First-principles data

| Crystal | Space group | System | Theory | Average volume per atom [Å³ per atom] | observed |
|---|---|---|---|---|---|
| C2CoNi4RhZn2 | I4/mmm | - | HSE | 10.7 | - |
| Nb2O8Pb3 | R-3m | - | HSE | 16.3 | - |
| Fe4Pd4Pt5 | I4/m | - | PET-OMat-S (machine-learned potential) | 14.0 | - |
| sanmartinite (O4WZn) | - | - | HSE | 11.1 | volume 11.07 Å³/atom (293 K, diffraction) |
| STeTi6 | Amm2 | Amm2 order with 0% unlike pairs | r²SCAN+rVV10 | 16.6 | - |
| C4Ta7V | Pm | - | HSE | 13.4 | - |
| AlFe2Ir2SnTi2 | P-4m2 | -2% uniaxial strain along [110] | r²SCAN | 14.0 | - |
| BiNaSe8W2 | C2/m | - | PET-MAD-S 1.6 (machine-learned potential) | 26.1 | - |
| Ni2Si2TiW | P2_1/m | - | PET-OMat-S (machine-learned potential) | 12.9 | - |
| SnGe3O8 | C2/m | - | GGA-PBEsol | 10.1 | - |
| L12 FePd3 | Pm-3m | - | LAK | 15.5 | - |
| AgCoSn6 | R-3 | - | HISS+SOC | 23.9 | - |